Q: What does MS0 give for Mo2GaC MAX phase (P63/mmc) (-0.8% uniaxial strain along [0001])?
A: The average DOS within approximately ±0.2 eV of the Fermi level is 0.527 states/eV per atom, the energy relative to the unstrained structure is -1.789 meV atom⁻¹ and the uniaxial stress (tension positive) is -1.298 GPa.

Task: estimate the MACE-MPA-0+D3(BJ) (machine-learned potential) result for Sb4S3Se2Te (P3m1) (uniaxial strain ∥ [1-100]: +1.5%).
Answer: average volume per atom 26.5 Å³ per atom

Task: estimate the vdW-DF3-opt2 result for Sc2Se3 (Pnma).
Answer: average volume per atom 20.8 Å³ per atom

Task: estimate the r2SCAN+D3(BJ) result for NbS2 (R-3m) (+2.4% biaxial strain in the (0001) plane, other dimensions held).
Answer: average DOS within approximately ±0.2 eV of the Fermi level 0.684 states/eV per atom, Fermi velocity averaged over the Fermi surface 4.141 10⁵ m/s, energy relative to the unstrained structure 13.61 meV atom⁻¹ and ⟨σ∥⟩ (tension positive) 4.308 GPa

Q: What does SevenNet-0 (machine-learned potential) give for In2GaAs3 (C2/m) (biaxial ε∥ = +1%, (001) plane) (remark: doubtful: this method may have relaxed the cell to another structure than the given one)?
A: The energy relative to the unstrained structure is 1.021 meV atom⁻¹ and the ⟨σ∥⟩ (tension positive) is 0.668 GPa.

Task: estimate the rVV10 result for chloranil (C6Cl4O2) (under 1.5 GPa).
Answer: average volume per atom 15.1 Å³ per atom
When C6Cl4O2 (P21/c) at ambient pressure is measured, the volume is 16.71 Å³/atom (123 K, diffraction).

Q: What does LAK give for MgGa2O4 (Cmce) (remark: doubtful: it includes the strain energy of another functional's geometry)?
A: The formation energy from the elements is -2.40 eV atom⁻¹.

Task: estimate the HSE06 result for SnIn2GeP4 (Fmm2) (under biaxial strain of +3% in the (001) plane, other dimensions fixed).
Answer: calculated energy band gap 0.00 eV

Task: estimate the GGA-PBEsol result for Mg2Ge3ZnS6 (P2/m) (at 9 GPa).
Answer: average volume per atom 16.3 Å³ per atom

Q: What does rVV10 give for C2N2O6S2 (C2/c) (under 3 GPa)?
A: The average electron effective mass is 2.51 mₑ.

Task: estimate the rev-vdW-DF2 result for Ta5S8 (C2/m) (biaxial ε∥ = +0.8%, (100) plane).
Answer: calculated energy band gap 0.00 eV

Task: estimate the r²SCAN result for 6H-SiC (P6_3mc) (initial structure: P63mc).
Answer: lowest optical phonon frequency at Γ (imaginary shown as negative) 147.0 cm-1, mean electronic dielectric constant ε∞ 6.607, static refractive index n(0) averaged over directions 2.571 and refractive index difference ne − no 0.039
Experiment gives it an electronic permittivity of 6.52 (6H), a refractive index of 2.6 (6H, visible range) and a size of the birefringence of 0.043 (6-layer polytype, at 589 nm, Thibault's sodium-light value).

Task: estimate the r2SCAN+D3(BJ) result for HfPt2S2Se4 (P3m1) (under 1 GPa).
Answer: average volume per atom 21.2 Å³ per atom

Task: estimate the r²SCAN result for Tl2NbBr6 (C2/m).
Answer: calculated energy band gap 0.00 eV

Q: What does r²SCAN give for α-B2O3 (P3121) (-1.5% uniaxial strain along [0001])?
A: The energy relative to the unstrained structure is 0.703 meV atom⁻¹ and the uniaxial stress (tension positive) is -1.002 GPa.

Task: estimate the GGA-PBEsol result for In3AlSb2As2 (P3m1).
Answer: Voigt–Reuss–Hill shear modulus 23.45 GPa, Hill-averaged Young's modulus 61.00 GPa, second-order elastic constant C11 83.73 GPa, second-order elastic constant C12 38.49 GPa, second-order elastic constant C13 27.92 GPa and second-order elastic constant C33 102.3 GPa

Task: estimate the HSE06 result for K2Pd2CoS4 (Fmmm) (spins ferromagnetic).
Answer: maximum spin magnetic moment on a single atom 1.062 Bohr magnetons

Task: estimate the optB88-vdW result for MgLa2Co2 (Cmmm) (NM calculation) (remark: doubtful: it includes the strain energy of another functional's geometry).
Answer: ΔE vs. the FM-initialized calculation 14.55 meV per Co atom

Task: estimate the GGA-PBEsol result for Hf5Mn4Cu (P4/mmm).
Answer: second-order elastic constant C44 42.09 GPa, isotropic Poisson ratio (VRH) 0.349, vL (polycrystal) 4.300 km s⁻¹, S-wave velocity of the polycrystalline material 2.069 km s⁻¹ and Debye temperature from elastic wave velocities 277.9 K

Q: What does HSE06 give for LaAlP2O6 (R-3m) (at 5 GPa)?
A: The volumetric strain is -3.366 %.

Task: estimate the rev-vdW-DF2 result for MoO3 (Cmcm) (+2% uniaxial strain along [100]).
Answer: average volume per atom 12.9 Å³ per atom
In the lab, unstrained MoO3 (Pnma) shows a volume of 12.68 Å³/atom (diffraction).

Task: estimate the MACE-MPA-0 (machine-learned potential) result for Ir3Cu (I4/mmm) (remark: without LO-TO splitting).
Answer: highest optical phonon frequency at Γ 180 cm-1

Task: estimate the SevenNet-l3i5 (machine-learned potential) result for PtTi4Al5 (P4/m) (uniaxial strain ∥ [001]: +2.4%) (remark: doubtful: it relaxed to a cell whose proportions differ from the given one's by over 8%).
Answer: average volume per atom 15.9 Å³ per atom

Task: estimate the r2SCAN+D3(BJ) result for AsNS2Cl6 (Immm) (using the SbNS2Cl6 cell parameters).
Answer: calculated energy band gap 1.15 eV

Q: What does r²SCAN give for NaBiS2 (R3m) (ordered, space group R3m, 55% unlike pairs)?
A: The average volume per atom is 24.6 Å³ per atom.

Task: estimate the r2SCAN+D3(BJ) result for C12H10CuN12 (P-1) (under biaxial strain of +1.5% in the (001) plane, other dimensions fixed).
Answer: maximum spin magnetic moment on a single atom 0.679 Bohr magnetons, energy relative to the unstrained structure 0.504 meV atom⁻¹ and ⟨σ∥⟩ (tension positive) 0.510 GPa

Q: What does r²SCAN give for ZnCN2 (P6_3/mmc)?
A: The calculated energy band gap is 2.24 eV.
Measurements on ZnCN2 (I-42d) find a band gap of 4.32 eV (indirect gap).

Q: What does GGA-PBEsol give for Ni2Au2In5Bi (P3m1) (remark: doubtful: it relaxed to a cell whose proportions differ from the given one's by over 8%)?
A: The average volume per atom is 20.6 Å³ per atom.

Q: What does ωB97X give for Cu3AgZn2Si2Te8 (C2) (under biaxial strain of +1% in the (010) plane, other dimensions fixed)?
A: The calculated energy band gap is 5.09 eV.

Task: estimate the AM05 result for CuCPS (R3m).
Answer: formation energy from the elements 0.59 eV atom⁻¹

Task: estimate the HSE06 result for Cd2Zn5S7 (R3m).
Answer: calculated energy band gap 2.58 eV

Task: estimate the r²SCAN result for BaVSbO6 (P312).
Answer: mass density 5.040 g/cm^3, ⟨dNN⟩ 1.990 Å, unit cell dimension a 5.201 Å, c-axis lattice parameter 5.710 Å and mean V-site bond distance (CN = 6) 1.887 Å